When SrMg2H6 (P-31m) is calculated with optPBE-vdW, the theoretical lowest direct band-gap energy E_dir is 3.225 eV.
When ZnGa4P4S (R3m) is calculated with DD-PBE0, the theoretical lowest direct band-gap energy E_dir is 2.230 eV.
When Sr2Sc2O5 (P4/mmm) is calculated with SCAN+rVV10, the theoretical lowest direct band-gap energy E_dir is 2.355 eV.
We ran DSH on AuNCO (P2_1/m) and found that its theoretical lowest direct band-gap energy E_dir is 4.468 eV.
We ran hybrid DFT (HSE06) on Ag2Cu2TiTe4 (I-42m) (+0.75% biaxial strain in the (001) plane) and found that its theoretical lowest direct band-gap energy E_dir is 1.792 eV, its total energy per atom referenced to zero strain is 0.521 meV/atom and its average of the two in-plane principal stresses (tension taken as positive) is 0.409 GPa.
We ran LAK on Ba2HfOS3 (Immm) and found that its theoretical lowest direct band-gap energy E_dir is 2.265 eV.
When Sr2AuAs (Fm-3m) is calculated with hybrid DFT (HSE06), the theoretical lowest direct band-gap energy E_dir is 1.089 eV.
When CsCdAs (P4/nmm) is calculated with vdW-DF3-opt2 (remark: doubtful: the gap is so narrow that the bands may be crossed or inverted), the theoretical lowest direct band-gap energy E_dir is 0.193 eV.
When Ba2ZrTiN4 (P4mm) is calculated with DFT (r2SCAN), the theoretical lowest direct band-gap energy E_dir is 1.193 eV.
We ran hybrid DFT (HSE06) on PbBiO2Br (lead bismuth oxybromide) (I4mm) and found that its theoretical lowest direct band-gap energy E_dir is 2.950 eV. Measurements on PbBiO2Br (alloy, I4/mmm) find a band gap of 2.3 eV (absorption edge in diffuse reflectance at ambient pressure).
When chalcopyrite silver thiogallate (biaxially strained by +1.5% in the (110) plane) is calculated with DFT (r2SCAN), the theoretical lowest direct band-gap energy E_dir is 1.508 eV. In the lab, unstrained AgGaS2 (I-42d) shows a band gap of 2.7 eV (300 K, thermal gap).
We ran hybrid DFT (HSE06) on Ga2AlAs3 (Cmc2_1) and found that its theoretical lowest direct band-gap energy E_dir is 1.789 eV.
We ran r2SCAN0 on ordered Cd0.5Zn0.5Se (P-4m2) and found that its theoretical lowest direct band-gap energy E_dir is 2.759 eV. In the lab, Cd0.5Zn0.5Se (alloy, F-43m) shows a band gap of 2.1 eV (experimental value quoted from Adachi's 2009 compilation).
We ran hybrid DFT (HSE06) on Ag3AlGa2O6 (C2/m) (uniaxial strain ∥ [001]: -1%) and found that its theoretical lowest direct band-gap energy E_dir is 2.510 eV.
When LaCl2I (R-3m) is calculated with r2SCAN+D3(BJ), the theoretical lowest direct band-gap energy E_dir is 2.812 eV.
When zinc-blende GaAs (F-43m) (+2.25% shear strain between [001] and [110]) is calculated with DFT-PBEsol, the theoretical lowest direct band-gap energy E_dir is 0.331 eV. Experiment gives unstrained GaAs (F-43m) a band gap of 1.42 eV (300 K, bulk).
We ran hybrid DFT (HSE06) on Cu2ZnSnSe3Te (Cm) (biaxially strained by +2.4% in the (001) plane) (remark: doubtful) and found that its theoretical lowest direct band-gap energy E_dir is 0.534 eV.
When ScInGaN3 (P3m1) (at a pressure of 6 GPa) is calculated with QSGW, the theoretical lowest direct band-gap energy E_dir is 3.400 eV.
When Ge3Si4C7 (R3m) is calculated with DFT (r2SCAN), the theoretical lowest direct band-gap energy E_dir is 3.670 eV.
We ran DFT (r2SCAN) on Ba2SnO4 (barium orthostannate) (Fddd) and found that its theoretical lowest direct band-gap energy E_dir is 3.240 eV.
We ran DD-RSH-CAM on MgBi2HfO6 (R3) (sheared by +3% between the [11-20] and [0001] axes) and found that its theoretical lowest direct band-gap energy E_dir is 5.375 eV.
We ran r2SCAN+rVV10+SOC on RbKCaSnO4 (P2/m) (-3% biaxial strain in the (001) plane) and found that its theoretical lowest direct band-gap energy E_dir is 3.055 eV.
We ran DFT (LDA) on In2GaAlP3Sb (Cm) ((001)-plane biaxial strain: +2%, cell clamped out of plane) (remark: doubtful: the gap is so narrow that the bands may be crossed or inverted) and found that its theoretical lowest direct band-gap energy E_dir is 0.122 eV.
When Al6PAs5 (C222) (biaxially strained by -0.75% in the (001) plane) is calculated with DFT (r2SCAN), the theoretical lowest direct band-gap energy E_dir is 1.809 eV.